Simulation summary

compound	space group	system	theory	remark	volume [Å³ per atom]	experiment
Cd2MgZnTe4	Fmm2	-	PET-OMat-S (machine-learned potential)	-	34	-
GeSi5	#119	(001) biaxial strain, ε = -1.5%	PBE	-	21	-
HfZrO4	#119	-	r2SCAN	-	14	-
InScZnO4	#160	-	MACE-MPA-0+D3(BJ) (machine-learned potential)	-	13	-
Mg4TeSeS2	#8	-	PBEsol	-	26	-
MgMnO2	P3m1	-	PBE	not the ground state	13	-
La2ZnTi3O10	#119	-	PET-OMat-S (machine-learned potential)	-	13	-
Hf2ZrNi3Si3	P21/m	-	PBE	-	15	-
BaZrO2Se	P4/mmm	at 10 GPa	r2SCAN	-	18	-
HfZr3N4	#12	uniaxial [100] strain of -2%	r2SCAN	-	12	-
ZnCdGeSiO6	#146	-	r2SCAN	-	10	-
Zn2Re2O7	Fd-3m	-	PBEsol	-	12	-
Pb3HfZr2O9	#156	(0001) biaxial strain, ε = +3%	PBEsol	-	15	-
Ca2NBr	#166	-	PBEsol	-	20	-
TiO2	R-3m	-	PBE	-	25	TiO2 (P42/mnm): volume = 10.39 Å³/atom (300 K, diffraction)
Ba2TiSnO6	#123	(001) biaxial strain, ε = -1%	rigid-ion Morse (force field)	-	13	-
Pd2TeSe	P-6m2	at 1 GPa	PET-MAD-S 1.6 (machine-learned potential)	-	24	-
low cristobalite (SiO2)	-	-	SevenNet-l3i5 (machine-learned potential)	-	15	volume = 14.36 Å³/atom (301 K, diffraction)
Hf2SnGeO8	Immm	at 5 GPa	PBE	-	12	-
NiCu	#187	-	r2SCAN	-	11	-
Fe2Co3Ni3	#115	(001) biaxial strain, ε = -1%	PET-OMat-S (machine-learned potential)	-	11	-
wurtzite InP	P63mc	-	MS2	-	26	InP (F-43m): volume = 25.03 Å³/atom (diffraction)
Al5P4As	#82	(001) biaxial strain, ε = -1%	PET-OMAD-S (machine-learned potential)	-	21	-
NbOI2	C2	-2% uniaxial strain along [001]	PBE+D3(BJ)	-	26	-
CoAl	#198	uniaxial [001] strain of -0.5%	SevenNet-l3i5 (machine-learned potential)	-	12	-
SnGe3Se4	#8	-	RPBE	-	26	-
NiCuAl6	#187	-	PET-OMat-S (machine-learned potential)	-	15	-
CoNi2Si6	Immm	-	LAK	-	13	-
Sr2MgReS6	#225	-	PBE	-	22	-
BaTbFe3O7	Cmm2	-	PBE+U	-	15	-
Ga4AsP3	P-43m	-	PBE	-	22	-
alpha-Ti	#194	-	LDA	-	16	volume = 17.64 Å³/atom (diffraction)